Calculated properties

Q: What does PBE+D3 give for B<sub>2</sub>PSb (#160) (+3% uniaxial strain along [0001])?
A: The E(ε) − E(0) is 11.90 meV atom⁻¹ and the uniaxial normal stress (compression negative) is 8.486 GPa.

Q: What does GGA-PBEsol give for ordered ZnS<sub>0.5</sub>Te<sub>0.5</sub> (#115)?
A: The arithmetic mean of the Voigt and Reuss shear moduli is 27.74 GPa, the VRH-averaged elastic modulus E is 72.50 GPa, the c<sub>11</sub> is 109.1 GPa, the c<sub>12</sub> is 29.53 GPa and the c<sub>13</sub> is 50.20 GPa.

Task: estimate the PET-OMAD-S (machine-learned potential) result for Na (Im-3m) (at 4 GPa).
Answer: mean atomic volume 27 A^3/atom
Measurements on Na (Im-3m) at ambient pressure find a volume of 37.71 Å³/atom (5 K, diffraction).

Q: What does GGA-PBE give for rutile GeO<sub>2</sub> (#136) (-2.4% biaxial strain in the (001) plane)?
A: The E(ε) − E(0) is 11.18 meV atom⁻¹ and the mean in-plane stress σ<sub>∥</sub> (positive = tensile) is -7.786 GPa.

Q: What does LDA give for zinc-blende GaP (F-43m)?
A: The mean atomic volume is 20 A^3/atom.
When GaP (F-43m) is measured, the volume is 20.24 Å³/atom (diffraction).

Q: What does PET-OMat-S (machine-learned potential) give for SrAlGe (#187)?
A: The E<sub>f</sub> is -0.5 eV per atom.

Q: What does GGA-PBE give for Al (#225) (+1% uniaxial strain along [001])?
A: The basal-plane resistivity scaling figure of merit (ρ<sub>0λ</sub>) is 5.112 10⁻¹⁶ Ω m², the product of resistivity and electron mean free path along the c direction is 4.992 10⁻¹⁶ Ω m², the E(ε) − E(0) is 0.424 meV atom⁻¹ and the uniaxial normal stress (compression negative) is 0.829 GPa.

Q: What does r²SCAN give for CsCl-type KI?
A: The mean atomic volume is 40 A^3/atom.
In the lab, KI (Fm-3m) shows a volume of 44.09 Å³/atom (diffraction).